Calculated properties

formula	space group	system	theory	remark	highest-frequency Γ mode without LO–TO splitting [1/cm]	experimental value
SrB2SiS6	P1	on the lattice of BaB2SiS6	r2SCAN	without LO-TO splitting	697	-
ZnLi3	Pm-3m	in the unit cell of ZnAg3	LDA	without LO-TO splitting	417	-
Pb3SnO6	R-3	-	PBEsol	without LO-TO splitting	636	-
infinite-layer SrCuO2	P4/mmm	(001)-plane biaxial strain: +1.6%	PET-OMAD-S (machine-learned potential)	without LO-TO splitting	450	unstrained SrCuO2 (Cmcm): highest zone-centre phonon = 580 cm⁻¹ (single crystal, polarized far-infrared reflectivity fit)
epsilon-InSe	-	+1.6% [0001] uniaxial strain	PET-OMAD-S+D3(BJ) (machine-learned potential)	without LO-TO splitting	229	unstrained InSe (P-6m2): highest zone-centre phonon = 226 cm⁻¹ (Raman scattering)
V3Ge2Sn	Imm2	-	PET-OMat-S (machine-learned potential)	doubtful: it relaxed to a cell whose proportions differ from the given one's by over 8%; without LO-TO splitting	337	-
AuAlS2	I-42d	-	PET-OMAD-S (machine-learned potential)	without LO-TO splitting	434	-
TlCdRhI6	P312	-	PET-MAD-S 1.6 (machine-learned potential)	without LO-TO splitting	192	-